Simulation summary

Compound & Space group & System & Theory & Remark & Result & experiment \\
\hline
GeTiO3 & R-3 & -2% isotropic strain within the (0001) plane & HSEsol & - & computed smallest direct gap 2.468 eV & - \\
K10N3I & P-6m2 & uniaxial [0001] strain of +1.2% & PBEsol & - & computed band gap 0.0 eV & - \\
TiNb2N3 & P-3m1 & - & AM05 & - & volume 10 Å³/atom & - \\
In2NSb & R3m & -0.75% uniaxial strain along [11-20] & PBE & doubtful & mean Fermi velocity 5.053 10⁵ m/s & - \\
rock-salt AgCl & Fm-3m & - & PBE & - & volume 22 Å³/atom & volume = 21.33 Å³/atom (diffraction) \\
ScVSe2Te2 & P-6m2 & - & r2SCAN & - & net moment 0.2 μB/atom & - \\
δ-VN & - & - & LDA & - & density of states within about 0.2 eV of the Fermi level 0.826 states/eV per atom & - \\
hcp Lu & - & - & PBE & - & volume 29 Å³/atom & volume = 29.69 Å³/atom (diffraction) \\
Cd2SSe & P-6m2 & +1.2% isotropic strain within the (0001) plane & PBEsol+D3(BJ) & without LO-TO splitting & top optical phonon 222 cm-1 & - \\
SnGeO3 & R32 & - & r²SCAN+rVV10 & - & hole mass (harmonic mean over directions) 0.325 m_e & - \\
Cd3HgZn2Te6 & P3m1 & - & PET-MAD-S 1.6 (machine-learned potential) & - & bulk modulus 40 GPa & - \\
YScTa2Ga4As4 & C222 & uniaxial [100] strain of -1% & PBEsol & - & volume 17 Å³/atom & - \\